{"compound": "ordered Ge₀.₂₅Si₀.₇₅", "space_group": "R3m, no. 160", "method": "GFN1-xTB (tight binding)", "remark": "without LO-TO splitting", "maximum zone-center phonon frequency (no LO-TO splitting) [1/cm]": 443, "measured": "Ge0.25Si0.75 (diamond-type random alloy, Fd-3m): highest zone-centre phonon 502 cm⁻¹ (film, 300 K, Raman scattering)"}
{"compound": "InGaN2", "space_group": "P-4m2", "method": "DFT (PBE)", "remark": "without LO-TO splitting", "maximum zone-center phonon frequency (no LO-TO splitting) [1/cm]": 591}
{"compound": "ordered Ga₀.₂₅Al₀.₇₅N", "space_group": "P4̄3m, no. 215", "method": "DFT (PBEsol)", "remark": "without LO-TO splitting", "maximum zone-center phonon frequency (no LO-TO splitting) [1/cm]": 703}
{"compound": "Ga₃AsP₂O₁₂", "space_group": "C2, no. 5", "system": "+1.6% (100) biaxial strain", "method": "DFT (r2SCAN)", "remark": "without LO-TO splitting", "maximum zone-center phonon frequency (no LO-TO splitting) [1/cm]": 1184}
{"compound": "Y₆ScAlN₈", "space_group": "C2/m, no. 12", "method": "DFT (PBEsol)", "remark": "without LO-TO splitting", "maximum zone-center phonon frequency (no LO-TO splitting) [1/cm]": 599}
{"compound": "B2 NiAl", "method": "PET-OMat-S (machine-learned potential)", "remark": "without LO-TO splitting", "maximum zone-center phonon frequency (no LO-TO splitting) [1/cm]": 293}
{"compound": "B2 RuAl", "system": "-2.4% (001) biaxial strain", "method": "MACE-MPA-0 (machine-learned potential)", "remark": "without LO-TO splitting", "maximum zone-center phonon frequency (no LO-TO splitting) [1/cm]": 318}
{"compound": "ordered Ga₀.₈₇₅Al₀.₁₂₅P", "space_group": "P4̄m2, no. 115", "system": "cell parameters taken from Ga₇AlAs₈", "method": "DFT (PBEsol)", "remark": "without LO-TO splitting", "maximum zone-center phonon frequency (no LO-TO splitting) [1/cm]": 407}
{"compound": "cinnabar (HgS)", "method": "PET-MAD-S 1.6+D3(BJ) (machine-learned potential)", "remark": "without LO-TO splitting", "maximum zone-center phonon frequency (no LO-TO splitting) [1/cm]": 337, "measured": "highest zone-centre phonon 347.6 cm⁻¹ (cinnabar, powder, Raman spectroscopy)"}
{"compound": "Mg3CdO4", "space_group": "Pm-3m", "system": "-1% biaxial strain in the (001) plane", "method": "DFT (PBEsol)", "remark": "without LO-TO splitting", "maximum zone-center phonon frequency (no LO-TO splitting) [1/cm]": 594}
{"compound": "In₃SbP₂", "space_group": "I4̄m2, no. 119", "system": "-1% (110) biaxial strain", "method": "LDA+SOC", "remark": "without LO-TO splitting", "maximum zone-center phonon frequency (no LO-TO splitting) [1/cm]": 309, "measured": "In3SbP2 (alloy, F-43m): highest zone-centre phonon 295 cm⁻¹ (film, room-temperature Raman scattering)"}
{"compound": "theta-TaN", "space_group": "P6̄m2, no. 187", "system": "ε_[11̄00] = +0.8%, uniaxial", "method": "MACE-MPA-0 (machine-learned potential)", "remark": "without LO-TO splitting", "maximum zone-center phonon frequency (no LO-TO splitting) [1/cm]": 441}
{"compound": "CaF2", "space_group": "Fm-3m", "method": "DFT (PBEsol)", "remark": "without LO-TO splitting", "maximum zone-center phonon frequency (no LO-TO splitting) [1/cm]": 320, "measured": "highest zone-centre phonon 323 cm⁻¹ (fluorite, single crystal, 300 K, Raman spectroscopy)"}
{"compound": "ZrN", "space_group": "P63/mmc", "method": "optB88-vdW", "remark": "without LO-TO splitting", "maximum zone-center phonon frequency (no LO-TO splitting) [1/cm]": 623}
{"compound": "hcp Mg", "space_group": "P63/mmc", "method": "PET-OMAD-S (machine-learned potential)", "remark": "without LO-TO splitting", "maximum zone-center phonon frequency (no LO-TO splitting) [1/cm]": 251, "measured": "highest zone-centre phonon 7.23 THz (hcp, 290 K, Γ3+ mode, from force-constant fit to measured phonon data)"}
{"compound": "InTe", "space_group": "P63/mmc", "method": "r2SCAN+D3(BJ)-ATM", "remark": "without LO-TO splitting", "maximum zone-center phonon frequency (no LO-TO splitting) [1/cm]": 206}
{"compound": "Ag2AlGaS4", "space_group": "I-4", "method": "PET-MAD-S 1.6 (machine-learned potential)", "remark": "without LO-TO splitting", "maximum zone-center phonon frequency (no LO-TO splitting) [1/cm]": 419}
{"compound": "CuPt-ordered In₀.₅Ga₀.₅As", "system": "(0001) biaxial strain, ε∥ = +4.5%, ε⊥ = 0", "method": "DFT (PBE)", "remark": "without LO-TO splitting", "maximum zone-center phonon frequency (no LO-TO splitting) [1/cm]": 225}
{"compound": "Mg2Cu3O5", "space_group": "I-4m2", "method": "SevenNet-0 (machine-learned potential)", "remark": "without LO-TO splitting", "maximum zone-center phonon frequency (no LO-TO splitting) [1/cm]": 486}
{"compound": "PbB₂GeO₆", "space_group": "R3̄, no. 148", "method": "DFT (PBE)", "remark": "without LO-TO splitting", "maximum zone-center phonon frequency (no LO-TO splitting) [1/cm]": 1189}
{"compound": "NdLa", "space_group": "R-3m", "method": "MACE-MPA-0 (machine-learned potential)", "remark": "without LO-TO splitting", "maximum zone-center phonon frequency (no LO-TO splitting) [1/cm]": 75}
{"compound": "1T-HfSe₂", "space_group": "P3̄m1, no. 164", "system": "-1.5% (0001) biaxial strain", "method": "rev-vdW-DF2", "remark": "without LO-TO splitting", "maximum zone-center phonon frequency (no LO-TO splitting) [1/cm]": 222}
{"compound": "PtTe₂", "space_group": "P3̄m1, no. 164", "method": "PBE+D3(BJ)", "remark": "without LO-TO splitting", "maximum zone-center phonon frequency (no LO-TO splitting) [1/cm]": 170}
{"compound": "InGaAlAs3", "space_group": "P3m1", "method": "DFT (PBEsol)", "remark": "without LO-TO splitting", "maximum zone-center phonon frequency (no LO-TO splitting) [1/cm]": 354}